{"compound": "Cr2VO6", "space_group": "Pna21", "method": "r2SCAN+U+rVV10", "magnetic moment [μB per atom]": 0.56}
{"compound": "trigonal SnBiRb₄I₃", "space_group": "P3̄m1", "method": "r2SCAN+rVV10", "magnetic moment [μB per atom]": 0.00}
{"compound": "tetragonal ReMnSr₂O₆", "space_group": "I4/mmm", "system": "transition: Curie", "method": "PBE linear response, Monte Carlo", "Curie temperature by linear response [K]": 677, "observed": "ReMnSr2O6 (double perovskite, P21/c): Curie temperature = 120 K"}
{"compound": "lepidocrocite (FeO₂H)", "space_group": "Cmcm", "method": "r2SCAN meta-GGA", "volume [Å³ per atom]": 8.7, "observed": "volume = 9.26 Å³/atom (diffraction)"}
{"compound": "monoclinic WMnSr₂O₆", "space_group": "P2₁/c", "method": "r2SCAN meta-GGA", "density [g/cm³]": 6.58, "cohesive energy [eV/atom]": 5.97, "observed": "WMnSr2O6 (cubic, (NH4)3FeF6 type, Fm-3m): density = 6.59 g/cm³ (calculated from lattice constant)"}
{"compound": "rhombohedral Hf₂LuN₂", "space_group": "R3̄m", "system": "species: H2O", "method": "r2SCAN meta-GGA", "energy given off on taking up H2O [eV per molecule]": 5.72, "mass that the first step takes up as H2O [%]": 0.8}
{"compound": "trigonal CoGe₃Se₈", "space_group": "P3̄m1", "method": "r2SCAN+rVV10", "density [g/cm³]": 6.01, "energy above competing phases [meV/atom]": 92, "cohesive energy [eV/atom]": 3.46, "states at Fermi level [per eV per atom]": 0.21}
{"compound": "MnBe2C2", "space_group": "P-3m1", "method": "r2SCAN meta-GGA", "density [g/cm³]": 4.26, "energy above competing phases [meV/atom]": 151, "cohesive energy [eV/atom]": 5.26, "states at Fermi level [per eV per atom]": 0.05}
{"compound": "tetragonal AlReLi₂", "space_group": "P4/nmm", "method": "r2SCAN meta-GGA", "density [g/cm³]": 5.75, "energy above competing phases [meV/atom]": 31, "cohesive energy [eV/atom]": 3.72, "states at Fermi level [per eV per atom]": 0.37}
{"compound": "Sr3Fe2O4Cl2", "space_group": "I4/mmm", "method": "r2SCAN+rVV10", "volume [Å³ per atom]": 16.2}
{"compound": "hexagonal antiperovskite Ba₃SbN", "method": "DFT (PBE)", "density [g/cm³]": 5.40, "energy above competing phases [meV/atom]": -108, "cohesive energy [eV/atom]": 3.59}
{"compound": "tetragonal Pt₅PdUTh", "space_group": "P4/mmm", "method": "r2SCAN meta-GGA", "remark": "the magnetic order is undecided", "largest atomic moment [μB]": 2.09, "magnetisation [T]": 0.19, "size of the spin polarisation at Fermi level [%]": 88}
{"compound": "triclinic Cd₄IrCa₅", "space_group": "P1̄", "method": "r2SCAN meta-GGA", "volume [Å³ per atom]": 27.9}
{"compound": "orthorhombic TaPaN₃", "space_group": "Cmcm", "method": "r2SCAN meta-GGA", "volume [Å³ per atom]": 12.2}
{"compound": "paraelectric SbSI", "method": "HSE06 hybrid DFT", "calculated least direct gap [eV]": 2.31, "observed": "smallest direct gap = 1.88 eV (paraelectric, along c, 298 K, E parallel to c, absorption edge)"}
{"compound": "monoclinic Os₂LiNaO₆", "space_group": "Pc", "method": "r2SCAN meta-GGA", "calculated least direct gap [eV]": 0.68}
{"compound": "LiCuMnSe2", "space_group": "P2/m", "method": "r2SCAN meta-GGA", "volume [Å³ per atom]": 18.7}
{"compound": "LaIrSi", "space_group": "P4/nmm", "method": "DFT (PBE)", "volume [Å³ per atom]": 21.9, "observed": "LaIrSi (P213): volume = 21.47 Å³/atom (diffraction)"}
{"compound": "orthorhombic BaLiI₃", "space_group": "Cmcm", "method": "r2SCAN meta-GGA", "magnetic moment [μB per atom]": 0.00}
{"compound": "hexagonal AsTeCl", "space_group": "P6₃mc", "method": "HSE06+D3", "formation energy [eV per atom]": -0.35}
{"compound": "triclinic TiICl₂", "space_group": "P1", "method": "r2SCAN+U", "volume [Å³ per atom]": 31.8}
{"compound": "tetragonal MnHf₂Si₂", "space_group": "P4/mbm", "method": "r2SCAN meta-GGA", "density [g/cm³]": 9.51, "energy above competing phases [meV/atom]": 53, "cohesive energy [eV/atom]": 5.78, "states at Fermi level [per eV per atom]": 0.42}
{"compound": "BaCoO2", "space_group": "I-42d", "method": "r2SCAN+U", "formation energy [eV per atom]": -2.01}
{"compound": "hexagonal BePtLa", "space_group": "P6₃/mmc", "method": "r2SCAN meta-GGA", "calculated band gap [eV]": 0.00}